{"formula": "ZnGeSi2N4", "sg": "I-4", "case": "at 8 GPa", "xc": "DFT-PBEsol", "atomic volume [Å³ per atom]": 10.7}
{"formula": "orthorhombic ordered Hf0.25Ti0.75Si", "sg": "Pmmm", "case": "P = 2.5 GPa", "xc": "DFT-PBEsol", "atomic volume [Å³ per atom]": 14.6}
{"formula": "Hf2InC MAX phase", "sg": "P6_3/mmc", "xc": "WC", "formation energy per atom [eV atom⁻¹]": -0.80}
{"formula": "orthorhombic MgGeN2", "sg": "Pna2_1", "case": "+3% [010] uniaxial strain, lateral dimensions fixed", "xc": "HSE06@PBE", "calculated bandgap energy [eV]": 3.80, "experiment": "MgGeN2 (Pna21): band gap = 4.28 eV (film, optical transmittance)"}
{"formula": "alpha-Sn2P2O7", "sg": "P2_1/c", "case": "(001) in-plane biaxial strain of -1.5%, no out-of-plane cell relaxation", "xc": "DFT (LDA)", "total energy per atom referenced to zero strain [meV per atom]": 2.239, "average in-plane stress (tensile positive) [GPa]": -1.768}
{"formula": "CsRbSn2Cl6", "sg": "P4/mmm", "case": "on the lattice of CsRbSn2Br6", "xc": "DFT (LDA)", "calculated bandgap energy [eV]": 1.01}
{"formula": "TlAlH4", "sg": "I4/mcm", "xc": "WC", "calculated bandgap energy [eV]": 0.00}
{"formula": "monoclinic ordered Sn0.5Si0.5O2", "sg": "C2", "xc": "MACE-MPA-0 (machine-learned potential)", "frequency of the lowest Γ-point optical mode (negative values denote imaginary frequencies) [cm-1]": -29.01}
{"formula": "Sc3C2F", "sg": "P-3m1", "case": "P-3m1 order with 17% unlike pairs", "xc": "DFT-PBEsol", "formation energy per atom [eV atom⁻¹]": -1.05}
{"formula": "MgInB2C2", "sg": "Pmm2", "xc": "revTPSS", "average DOS within approximately ±0.2 eV of the Fermi level [states/eV per atom]": 0.176}
{"formula": "orthorhombic InGaAlP3", "sg": "Imm2", "xc": "GW (G₀W₀@PBE)", "calculated minimum direct band gap [eV]": 2.278}
{"formula": "trigonal GeBi4Te7", "sg": "P-3m1", "case": "P = 1 GPa", "xc": "HSE06@PBE", "calculated minimum direct band gap [eV]": 0.587, "experiment": "GeBi4Te7 (P-3m1) at ambient pressure: band gap = 0.22 eV (0 K)"}
{"formula": "InGaAl2Sb4", "sg": "Cm", "xc": "PET-OMat-S (machine-learned potential)", "bulk modulus K [GPa]": 44}
{"formula": "monoclinic CsLuC2O6", "sg": "C2/c", "case": "-2% [100] uniaxial strain", "xc": "DFT-PBEsol", "total energy per atom referenced to zero strain [meV per atom]": 0.789, "uniaxial stress (tension positive) [GPa]": -0.683}
{"formula": "hexagonal Lu", "sg": "P6_3/mmc", "xc": "DFT-PBE", "atomic volume [Å³ per atom]": 29.0, "experiment": "volume = 29.50 Å³/atom (diffraction)"}
{"formula": "diamond-cubic Ge", "sg": "Fd-3m", "xc": "GFN1-xTB (tight binding)", "atomic volume [Å³ per atom]": 24.4, "experiment": "volume = 22.64 Å³/atom (298 K, diffraction)"}